DFT results

MgZn<sub>2</sub>S<sub>2</sub>Se (P3m1) (-3% biaxial strain in the (0001) plane) was studied in PBE, where its static dielectric constant equals 9.

Within PBEsol, strontium stannate (SrSnO<sub>3</sub>) (R-3) (on the lattice of CdSnO3) is found to have a static dielectric constant of 9. As measured, unstrained SrSnO3 (perovskite, Pnma) has a static permittivity of 18 (ceramic, 293 K, at 1 MHz).

beta-Ge3N4 (P63/m) was studied in PBEsol, where its static dielectric constant equals 10. In the lab, Ge3N4 (phase not stated) shows a static permittivity of 6.5 (film).

CsRbH2 (P4/mmm) was studied in PBEsol, where its static dielectric constant equals 13.

GeTiO4 (Cmmm) was studied in PBEsol (remark: doubtful), where its static dielectric constant equals 65.

fluorite calcium fluoride (+6.75% shear strain between [001] and [110]) was studied in PBEsol, where its static dielectric constant equals 8. When unstrained CaF2 (Fm-3m) is measured, the static permittivity is 6.7.

GaAlN2 (P3m1) (+1.5% biaxial strain in the (0001) plane) was studied in PBEsol, where its static dielectric constant equals 10.

layered hexagonal aluminum nitride was studied in r2SCAN, where its static dielectric constant equals 20. In experiments on AlN (phase not stated), the static permittivity is 8.5 (ceramic, solid-phase sintered).

Within PBEsol, zirconium(IV) sulfide (ZrS<sub>2</sub>) (Pca2<sub>1</sub>) (remark: doubtful) is found to have a static dielectric constant of 25. In the lab, ZrS2 (CdI2 type, P-3m1) shows a static permittivity of 34.5 (in the basal plane, 298 K, from oscillator fit to reflectance, infrared reflectance).

Within PBE, ZrSiN<sub>2</sub>O (Cc) is found to have a static dielectric constant of 9.

Al<sub>3</sub>PAs<sub>2</sub> (P3m1) was studied in r2SCAN, where its static dielectric constant equals 10.

Within r²SCAN+D3(BJ), InGa<sub>4</sub>AlP<sub>6</sub> (R3) (-2% biaxial strain in the (0001) plane) is found to have a static dielectric constant of 11.

rutile hafnium dioxide (P4<sub>2</sub>/mnm) (+3.6% biaxial strain in the (001) plane) was studied in PBE (remark: doubtful), where its static dielectric constant equals 41. When HfO2 (phase not stated) is measured, the static permittivity is 25 (gate dielectric).

KI (Pm-3m) was studied in PBE, where its static dielectric constant equals 11. As measured, KI (Fm-3m) has a static permittivity of 5.1.

ScInN<sub>2</sub> (P4/mmm) was studied in PBEsol (remark: doubtful), where its static dielectric constant equals 61.

Rb<sub>2</sub>ClBr (P4/mmm) (-1.5% biaxial strain in the (001) plane) was studied in PBE, where its static dielectric constant equals 9.

Within r2SCAN, Zn2InAlO5 (P63/mmc) (-1% biaxial strain in the (0001) plane) is found to have a static dielectric constant of 9.

Within PBEsol, Mg<sub>2</sub>ZnO<sub>3</sub> (Pmmm) (at 4.5 GPa) is found to have a static dielectric constant of 13.

Within PBEsol, Al<sub>5</sub>PAs<sub>4</sub> (R3m) is found to have a static dielectric constant of 11.

Within RPBE, monoclinic KO<sub>3</sub>Cl (+2.25% shear strain between [100] and [010]) is found to have a static dielectric constant of 7. In the lab, unstrained KO3Cl (P21/m) shows a static permittivity of 5.1 (298 K, at 2 MHz).

Within PBE, NaAgCl<sub>2</sub> (R-3m) is found to have a static dielectric constant of 10.

MgCdZn<sub>2</sub>O<sub>4</sub> (Pm) was studied in PBE (remark: doubtful), where its static dielectric constant equals 11.

Within PBEsol, MgZn<sub>2</sub>O<sub>3</sub> (P3m1) (at 12 GPa) is found to have a static dielectric constant of 7.

Within PBEsol, YGaAl<sub>2</sub>N<sub>4</sub> (Cm) is found to have a static dielectric constant of 11.

KF (Fm-3m) (+1.5% uniaxial strain along [111], other dimensions held) was studied in PBEsol, where its static dielectric constant equals 6. As measured, unstrained KF (NaCl type, Fm-3m) has a static permittivity of 5.5 (infrared reflectivity oscillator fit).

Cu<sub>2</sub>GaAlO<sub>4</sub> (P2/m) was studied in PBEsol, where its static dielectric constant equals 10.

Mg<sub>8</sub>S<sub>5</sub>Se<sub>3</sub> (P3m1) was studied in r2SCAN, where its static dielectric constant equals 6.

Within PBEsol, NaO3Cl (P213) is found to have a static dielectric constant of 5. Measurements on it find a static permittivity of 5.76 (301 K, unclamped, at 1 kHz).

half-Heusler TaFeSb (-1.5% uniaxial strain along [110]) was studied in PBE, where its static dielectric constant equals 36.

Na3Cl2Br (P-6m2) (+3% biaxial strain in the (0001) plane) was studied in PBEsol, where its static dielectric constant equals 8.

β-quartz silicon dioxide (-1.2% biaxial strain in the (0001) plane) was studied in PBE, where its static dielectric constant equals 5. Experimentally, unstrained SiO2 (amorphous, fused quartz) has a static permittivity of 3.9 (at 1 MHz).

Li<sub>2</sub>HOI (Pnma) was studied in PBE, where its static dielectric constant equals 5.